DFT results

lithium hexafluorohafnate (P-31m), 6 GPa by HSE06 → volume 10 Å³ per atom [experiment: Li2HfF6 (P-31m) at ambient pressure: volume = 11.06 Å³/atom (293 K, diffraction)]
CuSn2Sb3 (Cc) by PET-OMat-S (machine-learned potential) → formation energy per atom 0.0 eV/atom
Hf5Ag3 (P4/mmm) by PBEsol → volume 20 Å³ per atom
Ca3Sb2P (P-62m) by MACE-MPA-0 (machine-learned potential) → bulk modulus B_0 39 GPa
Ga6AlSb6As (R3m), 2 GPa by optB88-vdW → DOS within ~0.4 eV of E_F 0.052 states/eV per atom
Rh3Zn2 (R-3m) by PBEsol → DOS within ~0.2 eV of E_F 1.009 states/eV per atom
molybdenum trioxide (Cc) by HSE06 → calculated band-gap energy 3.4 eV [experiment: MoO3 (orthorhombic alpha-MoO3, Pnma): band gap = 3.2 eV]
TaNbNi2Si2 (Pmn21), at 4 GPa by PET-MAD-S 1.6 (machine-learned potential) → volume 13 Å³ per atom
C10Cl4N4S4 (P2_1/c) by HSE03 → calculated direct gap E_g,dir 2.250 eV
Cr6N (P-31m) by PBEsol → unit-cell edge length a 4.485 Å, c 4.229 Å, calculated density 7.348 g/cm3, average nearest-neighbour interatomic distance 1.893 Å
ordered AgIn0.5Ga0.5Se0.5Te1.5 (Cm), Cm configuration, 50% heteroatomic pairs by HSE06 (remark: doubtful: it includes the strain energy of another functional's geometry) → energy per atom referenced to the P1-ordered phase with 67% unlike pairs 32.55 meV atom⁻¹
AuCuZn2 (Pmmn), ε_biax = -2.4% in the (001) plane, all other strains zero by r²SCAN+SOC → DOS within ~0.2 eV of E_F 0.274 states/eV per atom
ZrTiSnSe6 (P3m1) by LDA (remark: doubtful: it includes the strain energy of another functional's geometry) → formation energy per atom -0.9 eV/atom
ordered In0.5Ga0.5As0.5Sb0.5 (P4/mmm), 1 GPa by HSE06 → DOS within ~0.2 eV of E_F 0.441 states/eV per atom, average electron speed at the Fermi level 9.719 10⁵ m/s
RhCo3Ag3Pt (P-4m2) by PBEsol → volume 14 Å³ per atom
CaMg (Pm-3m) by HSE12s+SOC → stiffness matrix element C44 26.67 GPa, polycrystalline Poisson's ratio ν (Hill average) 0.247, longitudinal wave speed c_L in a polycrystal 5.204 km/s, v_t (polycrystal) 3.016 km/s, Debye temperature Θ_D from the average sound velocity 313.8 K